{"compound": "GeSiC", "space_group": "P3m1", "system": "at 12 GPa", "method": "DFT-r2SCAN", "V/N [Å^3/atom]": 13}
{"compound": "Rb₂AsOF₅", "space_group": "I4mm", "system": "+0.5% biaxial strain in the (110) plane", "method": "SevenNet-l3i5 (machine-learned potential)", "V/N [Å^3/atom]": 19}
{"compound": "AgZr₂Sn", "space_group": "I4/mmm", "method": "DFT-HSE06", "V/N [Å^3/atom]": 21}
{"compound": "LaFeGe₃", "space_group": "I4mm", "system": "-2.25% biaxial strain in the (001) plane", "method": "MS0", "V/N [Å^3/atom]": 18, "observed": "unstrained LaFeGe3 (I4mm): volume = 19.01 Å³/atom (295 K, diffraction)"}
{"compound": "zinc-blende magnesium selenide", "system": "at 1.5 GPa", "method": "DFT-PBEsol", "V/N [Å^3/atom]": 25}
{"compound": "CdZn₂SeTe₂", "space_group": "I4̄m2", "method": "DFT-r2SCAN", "V/N [Å^3/atom]": 29}
{"compound": "CdHgZn6Se8", "space_group": "P3m1", "method": "Stillinger-Weber (force field)", "V/N [Å^3/atom]": 24}
{"compound": "SrAl", "space_group": "Cmcm", "method": "r2SCAN+D3(BJ)", "V/N [Å^3/atom]": 33}
{"compound": "ScAuIn₅", "space_group": "P4/mmm", "method": "r2SCAN+D3(BJ)-ATM", "V/N [Å^3/atom]": 23}
{"compound": "ordered AlP₀.₅Sb₀.₅", "space_group": "R3m", "method": "DFT-PBEsol", "V/N [Å^3/atom]": 25}
{"compound": "Mo₂Si", "space_group": "I4/mcm", "method": "DFT-PBEsol", "V/N [Å^3/atom]": 14}
{"compound": "ordered In₀.₂₅Ga₀.₇₅SeI", "space_group": "P1", "method": "PET-OMat-S+D3(BJ) (machine-learned potential)", "V/N [Å^3/atom]": 32}
{"compound": "ordered HgS₀.₅Te₀.₅", "space_group": "R3m", "method": "AM05", "V/N [Å^3/atom]": 29}
{"compound": "Fe₆Co₂NiPd₃", "space_group": "C2/m", "method": "PET-OMat-S (machine-learned potential)", "V/N [Å^3/atom]": 13}
{"compound": "ordered In₀.₅Ga₀.₅As₀.₇₅Sb₀.₂₅", "space_group": "P3m1", "method": "GFN1-xTB (tight binding)", "V/N [Å^3/atom]": 27}
{"compound": "CoPd₃", "space_group": "P4/mmm", "system": "+2% biaxial strain in the (001) plane", "method": "DFT (LDA)", "V/N [Å^3/atom]": 13}